DFT results

MACE-MPA-0 (machine-learned potential) run on orthorhombic Al2Ga2N2PAs in Amm2, Amm2 atomic arrangement with 67% mixed pairs (remark: doubtful: it relaxed to a cell whose proportions differ from the given one's by over 8%) finished: mean atomic volume = 15.8 A^3/atom
mBEEF run on orthorhombic Nb4WCr3N4 in Amm2 (remark: doubtful: it includes the strain energy of another functional's geometry) finished: formation energy = -0.73 eV/atom
LDA run on orthorhombic Nb3PbC in Cmcm, in the Nb3SnC lattice finished: average DOS within approximately ±0.2 eV of the Fermi level = 0.615 states/eV per atom
PBEsol run on hexagonal Co12Cu3Pd in P-6m2 finished: mean atomic volume = 10.8 A^3/atom
LDA run on hexagonal Ge2Si in P-62m finished: average DOS within approximately ±0.2 eV of the Fermi level = 0.427 states/eV per atom
HSE06 run on trigonal MgMoF6 in P-31c, ε_biax = +0.8% in the (0001) plane finished: mean atomic volume = 13.4 A^3/atom
r2SCAN run on monoclinic CoIrPt4Al8 in C2/m, ε_biax = -2.4% in the (010) plane finished: average DOS within approximately ±0.4 eV of the Fermi level = 0.165 states/eV per atom, energy relative to the unstrained structure = 19.31 meV per atom, mean in-plane stress σ∥ (positive = tensile) = -9.068 GPa
PBEsol run on monoclinic RuCo2Ni in Cm, under 16 GPa pressure finished: cell length a = 8.123 Å, unit cell dimension b = 2.470 Å, cell parameter along the c axis = 4.248 Å, density ρ = 10.99 g/cm³, mean NN distance = 2.423 Å, minimum distance from Ru to its nearest neighbors = 2.444 Å
PBEsol run on tetragonal CrRu2ZnN in P4/mmm finished: average DOS within approximately ±0.2 eV of the Fermi level = 0.621 states/eV per atom, DOS spin polarization near EF = 27.01 %, elastic stiffness c13 = 111.2 GPa, elastic stiffness c33 = 489.2 GPa, elastic stiffness c44 = 94.54 GPa, highest spin magnetic moment among all atomic sites = 1.798 μB
r2SCAN run on CrRuIrGa in R3m, -1% uniaxial strain along [1-100] (remark: doubtful: the result may have an error that comes from the set-up or the analysis) finished: highest spin magnetic moment among all atomic sites = 2.399 μB
PBEsol run on rhombohedral Ga6AlAsSb6 in R3m finished: mean atomic volume = 27.8 A^3/atom
PBEsol run on tetragonal Zn4O3Te in I-42m finished: GH = 29.58 GPa, polycrystalline Young's modulus (Hill) = 81.04 GPa, elastic stiffness c11 = 146.5 GPa, elastic stiffness c12 = 96.35 GPa, elastic stiffness c13 = 93.52 GPa, elastic stiffness c33 = 103.0 GPa
HSE06 run on Hf3ScBi2 in P-4m2 (remark: doubtful: it includes the strain energy of another functional's geometry) finished: formation energy = -0.17 eV/atom
PBEsol run on tetragonal TiNbPd8 in P4/m, under 2 GPa pressure finished: mean atomic volume = 14.6 A^3/atom
BEEF-vdW run on tetragonal YScGe in I4/mmm, in the YNbGe lattice finished: calculated energy gap = 0.00 eV
HSE06+D3 run on monoclinic ordered Sn0.5Ge0.5S0.5Se1.5 in P2_1/m finished: calculated Eg (direct) = 1.118 eV
r2SCAN run on orthorhombic ordered Cd0.25Mg0.75Te in Pmm2 finished: harmonic mean of the directional hole effective masses = 0.408 m_0, optical transition energy (median) = 5.285 eV
rVV10 run on tetragonal C5H12S4 in I-4 finished: lowest optical-branch frequency at the BZ center (negative for an imaginary mode) = 57.44 cm^-1
rMS-RPBEl run on tetragonal NpRu2Si2 in I4/mmm finished: mean atomic volume = 16.3 A^3/atom [measured: volume 16.33 Å³/atom (diffraction)]
PBEsol+SOC run on tetragonal MgNi8 in I4/mmm finished: magnetization M = 0.40 Bohr magnetons per atom
LDA run on rhombohedral Li2SiTeO6 in R3 finished: mean atomic volume = 9.6 A^3/atom
r2SCAN run on tetragonal Ti4MnAu3 in P4/mmm, in the Ti4MnCu3 lattice finished: calculated energy gap = 0.00 eV
rev-vdW-DF2 run on Ta2WGe2 in P4/mbm (remark: without LO-TO splitting) finished: highest Γ-point phonon frequency = 277 cm^-1
B1WC run on TlGaSSe in P3m1 finished: calculated Eg (direct) = 0.992 eV